First-principles data

compound & symmetry & theory & average volume per atom [A^3/atom] & lab value \\
\hline
Ca₇Si₂Sb₂ & No. 166 & r2SCAN meta-GGA & 32 & - \\
LaCd3Bi3 & P63/mmc & r2SCAN meta-GGA & 34 & - \\
Al₄FeY₂Ge₂ & No. 139 & r2SCAN meta-GGA & 19 & - \\
EuB₄O₇ & No. 31 & r2SCAN meta-GGA & 8 & volume 8.41 Å³/atom (diffraction) \\